{"formula": "SrNbNi4O8", "sg": "P4/m", "xc": "PBE+U", "total magnetic moment per atom [μB per atom]": 0.4}
{"formula": "HfVO₄", "sg": "#109", "xc": "DFT-HSE06", "total magnetic moment per atom [μB per atom]": 0.2}
{"formula": "CrWO2", "sg": "P-6", "xc": "DFT-PBE", "total magnetic moment per atom [μB per atom]": 0.8}
{"formula": "VNbO₄", "sg": "#65", "xc": "DFT (LDA)", "total magnetic moment per atom [μB per atom]": 0.3}
{"formula": "TmHg", "sg": "#221", "xc": "PBE+D3+U", "total magnetic moment per atom [μB per atom]": 0.7}
{"formula": "HfNiAs", "sg": "Pnma", "xc": "DFT-PBE", "total magnetic moment per atom [μB per atom]": 0.0}
{"formula": "CoNiB", "sg": "#46", "xc": "DFT-r2SCAN", "total magnetic moment per atom [μB per atom]": 0.5}
{"formula": "RuCo", "sg": "P3m1", "case": "+1% biaxial strain in the (0001) plane", "xc": "DFT-PBEsol", "total magnetic moment per atom [μB per atom]": 0.6}
{"formula": "Sr3Ga2CrO8", "sg": "P21", "xc": "DFT-r2SCAN", "total magnetic moment per atom [μB per atom]": 0.0}
{"formula": "NiPd", "sg": "#166", "case": "same cell size and shape as NiFe", "xc": "LAK", "total magnetic moment per atom [μB per atom]": 0.5}
{"formula": "MnFe₂Al", "sg": "#139", "case": "+2% equibiaxial strain in (100), other strain components zero", "xc": "DFT-PBEsol", "total magnetic moment per atom [μB per atom]": 0.0, "experimental value": "unstrained MnFe2Al (Fm-3m): saturation moment per atom 0.295 μB (spontaneous magnetisation)"}
{"formula": "CuCrC₂O₆", "sg": "#148", "xc": "PBE+U", "total magnetic moment per atom [μB per atom]": 0.3}
{"formula": "MgMn₆Sn₆", "sg": "#191", "case": "+2% (0001) biaxial strain", "xc": "DFT (LDA)", "total magnetic moment per atom [μB per atom]": 1.0}
{"formula": "MnCdC₂O₆", "sg": "#148", "xc": "DFT-PBEsol", "total magnetic moment per atom [μB per atom]": 0.5}
{"formula": "EuCo₂Si₂", "sg": "#139", "case": "-3% equibiaxial strain in (001), other strain components zero", "xc": "LDA (VWN)", "total magnetic moment per atom [μB per atom]": 1.4}
{"formula": "CrWN₂", "sg": "#166", "xc": "DFT-HSE06", "remark": "not the ground state", "total magnetic moment per atom [μB per atom]": 0.7}